CuAgF$_5$ [C2/c] by r2SCAN => volume 13.1 Å³ per atom
HgAs$_2$ [P-3m1] by HSE06+D3 => volume 24.1 Å³ per atom
LuLiF$_4$ [I4$_1$/amd] by r2SCAN => volume 12.6 Å³ per atom
ScMn [P4/mmm] by r2SCAN => volume 19.4 Å³ per atom
Co$_7$Fe$_5$Si$_4$ [P-43m] by r2SCAN => volume 10.9 Å³ per atom
MoWO$_6$ [P4/nmm] by r²SCAN+U => volume 14.1 Å³ per atom
Ga$_{12}$PtCa$_4$ [Im-3m] by r2SCAN => volume 19.2 Å³ per atom
LaIr3SiB [P-6m2] by r2SCAN => volume 15.5 Å³ per atom
Be$_3$Lu$_4$O$_9$ [Pnn2] by r²SCAN0 => volume 12.1 Å³ per atom
Fe$_2$NaCsSi$_2$O$_8$ [P2$_1$] by r²SCAN+U+rVV10 => volume 14.5 Å³ per atom
Bi$_3$Ir$_2$CoHf$_3$ [Imm2] by r2SCAN => volume 21.2 Å³ per atom
Zr$_9$N$_8$ [I4/mmm] by r2SCAN => volume 12.8 Å³ per atom
MnNi$_3$O$_4$ [Pm-3m] by r²SCAN+U => volume 9.6 Å³ per atom
Cd3Ga2As2Se2S [Imm2] by r2SCAN => volume 25.5 Å³ per atom
Bi$_4$Se$_3$ [R-3m] by HSE06+D3 => volume 28.7 Å³ per atom [expt.: volume 30.08 Å³/atom (diffraction)]
Ag2BeSiO4 [Pc] by r2SCAN => volume 11.2 Å³ per atom
Pd$_3$Ni$_2$ [I4/mmm] by r2SCAN => volume 13.3 Å³ per atom
Sr3Ca2Ge2N6 [C2/m] by r2SCAN => volume 16.4 Å³ per atom
NbTcB3 [Cmcm] by r2SCAN => volume 9.5 Å³ per atom
Ta$_2$SnO$_6$ [Cm] by HSEsol => volume 13.6 Å³ per atom [expt.: Ta2SnO6 (Cc): volume 12.85 Å³/atom (diffraction)]
SrOs2Be2 [I4/mmm] by SCAN => volume 16.7 Å³ per atom
tetragonal ADA (NH$_6$AsO$_4$) by r2SCAN => volume 9.3 Å³ per atom [expt.: volume 9.53 Å³/atom (diffraction)]
Ga$_2$AuAgS$_4$ [Pbam] by r²SCANh => volume 22.0 Å³ per atom
Cu2Al2Te3Se [C2] by r²SCAN+rVV10 => volume 25.5 Å³ per atom
Al$_6$OsFe$_8$Si$_9$ [P-1] by r2SCAN => volume 12.3 Å³ per atom
LuTe$_2$ [P-3m1] by r²SCAN+D4 => volume 33.2 Å³ per atom
CdK$_2$SiTe$_2$Se$_2$ [Fmm2] by HSE06 => volume 31.3 Å³ per atom
AlBeSiO$_3$N [P2$_1$/m] by PBEsol => volume 10.0 Å³ per atom
Sc$_2$LiO$_3$ [C2/m] by r2SCAN => volume 10.4 Å³ per atom
BeLiSiAsSe$_2$ [C222$_1$] by r2SCAN => volume 20.3 Å³ per atom
La8LuAgSi6O26 [P3] by r2SCAN => volume 13.8 Å³ per atom
Pd$_3$YSe$_4$ [Pm-3n] by r2SCAN => volume 21.4 Å³ per atom